Simulation summary

formula	space group	system	functional	remark	result	measured
Ta2VO6	P42/mnm	-	r2SCAN+U with independent particles and r2SCAN+U's gap	-	independent-particle electronic dielectric constant 6.84; linear absorption coefficient at a wavelength of 589 nm 22.98 per μm; maximum theoretical power conversion efficiency (PCE) of a solar absorber layer 30 nm thick 10.2 %	-
CuSe3Br	Pmna	-	r2SCAN+rVV10	-	formation energy from the elements -0.18 eV/atom	-
KV3O7	#12	-	Boltzmann equation in r2SCAN	-	off-diagonal share of the lattice thermal conductivity at 300 K from r2SCAN Boltzmann transport 19.00 %; r2SCAN BTE mode-averaged phonon linewidth normalized by frequency at 300 K 3.00 %	-
NOCl (nitrogen oxychloride)	#14	-	optB86b-vdW	-	crystallographic density Dx 1.93 g/cm3; energy above the convex hull of competing phases 117 meV atom⁻¹	-
Mg2SnGeP4	#82	-	r2SCAN meta-GGA	-	V/N 23.5 Å^3/atom	-
Zr3Cu2Tl2	Cmmm	-	r2SCAN meta-GGA	-	K0 108 GPa	-
Ba4SrO5	#87	-	r2SCANh, of the electrons alone, at long wavelengths	-	n_max − n_min 0.004; refractive index (RI) 1.916	-
Ag5Al2	#15	-	r2SCAN meta-GGA	-	crystallographic density Dx 8.48 g/cm3; energy above the convex hull of competing phases 19 meV atom⁻¹; atomisation energy per atom 3.12 eV/atom; N(EF) 0.26 per eV per atom	-
Zr3Cu4Si4	#71	-	r2SCAN meta-GGA	-	K0 156 GPa	-
TmMn6Ge6	#191	-	r2SCAN meta-GGA	4f moments left out	largest site-resolved magnetic moment 2.44 Bohr magnetons; spontaneous magnetization 0.00 T; Fermi-level spin polarization magnitude 0.00 %; energetic preference for ferromagnetism over the lowest-lying alternative ordering -20 meV per magnetic atom	-
MnIrO4	#109	temperature: 300	Boltzmann equation in the hybrid HSE06	without scattering by spins	average lattice thermal conductivity at 300 K from the Boltzmann transport equation (HSE06) 54.38 W m⁻¹ K⁻¹; lowest principal lattice thermal conductivity (LTC) at 300 K from an HSE06 phonon BTE calculation 50.39 W m⁻¹ K⁻¹; anisotropy factor κ_lat(max)/κ_lat(min) at T = 300 K from the BTE with the HSE06 hybrid functional 1.24	-
GaAl2N3	#8	-	G0W0 with spin-orbit coupling	-	calculated energy band gap 5.22 eV	GaAl2N3 (alloy, P63mc): band gap 4.87 eV (film, optical transmittance and reflectance)
Zr3Rh	I-42m	-	r2SCAN meta-GGA	the magnetic order is undecided	largest site-resolved magnetic moment 0.13 Bohr magnetons; spontaneous magnetization 0.04 T; Fermi-level spin polarization magnitude 6 %; energetic preference for ferromagnetism over the lowest-lying alternative ordering 2 meV per magnetic atom	-
Ag2CdSnSeS3	#8	-	r2SCAN+rVV10	-	ε(0) 10.4	-
SrTa2Ir2	#139	-	r2SCAN meta-GGA	-	V/N 21.3 Å^3/atom	-
Pr3Cu4Sn4	#71	-	r2SCAN meta-GGA	-	crystallographic density Dx 7.83 g/cm3; energy above the convex hull of competing phases -16 meV atom⁻¹; N(EF) 0.21 per eV per atom	-
GeS2F12	Pnnm	-	the Bethe-Salpeter equation for an X-ray absorption spectrum (on r2SCAN's bands)	at one of F's 4 sites	Bethe–Salpeter F 1s photoabsorption cross section at the lowest-energy peak 2.88 Mb	-
Ca5Sb2Te2	#64	-	r2SCAN meta-GGA	-	magnetic moment 0.00 μB/atom	-
Ga4As3N	#215	-	r2SCAN meta-GGA	-	magnetic moment 0.00 μB/atom	-
Ge3As2P	#12	-	HSE06 hybrid DFT	-	calculated energy band gap 1.29 eV	-
Sc7Ni2Te2	#44	-	r2SCAN+rVV10	-	crystallographic density Dx 4.87 g/cm3; energy above the convex hull of competing phases 7 meV atom⁻¹; atomisation energy per atom 4.73 eV/atom; N(EF) 0.74 per eV per atom	-
Cu2ZnSiSeS3	Cm	-	r2SCAN+rVV10	-	calculated min. direct gap 1.46 eV	-
(101) Ca2InPN4 surface	#4	-	r2SCAN meta-GGA	-	surface formation energy 0.93 J/m²	-
CsZnScTe3	Cmcm	-	HSE06 hybrid DFT	-	calculated energy band gap 1.73 eV	-